Simulation summary

Ti2Pt2GeSi(11-20) surface (R3m), 10.4 Å film; DFT-r2SCAN; surface energy per unit area: 2.20 J/m²
CaPd2As2(100) surface (I4/mmm), 6.4 Å film; DFT-r2SCAN; average distance from each atom to its closest neighbor: 2.582 Å; film thickness measured between the outermost atomic centers: 4.713 Å; shortest nearest-neighbor distance: 2.435 Å
MnZn2Te3 (Cm), Bi(Te) center (next to 2 Mn and 2 Zn), 1 in 18; DFT-PBE; energy of substitution: 1.93 eV
B2 nickel monoaluminide(110) surface (Pm-3m), 14.3 Å film; DFT-PBE; work function: 4.76 eV [measured: work function 4.81 eV (CsCl structure (B2), (110) face, photoemission low-energy cutoff)]
GeSi2N4 (Pm); DFT-PBE; harmonic mean of the directional hole effective masses: 1.237 m_0
ordered Ge0.5Si0.5O2(110) surface (C2221), 10.0 Å film; WC; conduction band minimum below the vacuum level: 4.52 eV
TiSiGe (Fdd2), (100) surface, 6.1 Å film; DFT-PBE; density of states within about 0.2 eV of the Fermi energy: 0.754 states/eV per atom
MgZnW2O8 (P2), Nb(W) center (site 2 of 2), 1 in 4; DFT-PBE; net spin magnetisation per cell: 0.999 μB; largest atomic spin magnetic moment: 0.114 μB
ordered Hf0.5Ti0.5O2(100) surface (C2/m), 10.1 Å film; DFT-PBEsol; surface energy per unit area: 1.05 J/m²
copper monoxide(101) surface (P42/mmc), 7.7 Å film; PBE+D3(BJ) (remark: doubtful: it includes the strain energy of another functional's geometry); surface energy per unit area: 0.99 J/m²
RbLaO2 (R-3m); PBE+D3; theoretical E_g: 3.37 eV
ordered Ge0.25Si0.75O2 (C2/m); DFT-PBEsol; lattice parameter along the a axis: 8.516 Å; unit cell dimension b: 5.493 Å; c: 4.270 Å; density: 4.737 g/cm³; average distance from each atom to its closest neighbor: 1.786 Å; mean nearest-neighbour (NN) distance of germanium for a coordination number of 6: 1.879 Å